Simulation summary

pyrochlore Lu2V2O7 (space group Fd-3m)
functional: LAK
highest spin magnetic moment among all atomic sites: 1.009 μ_B
observed: ordered moment = 0.95 μB (powder, for V, 5 K, SQUID saturation moment per V)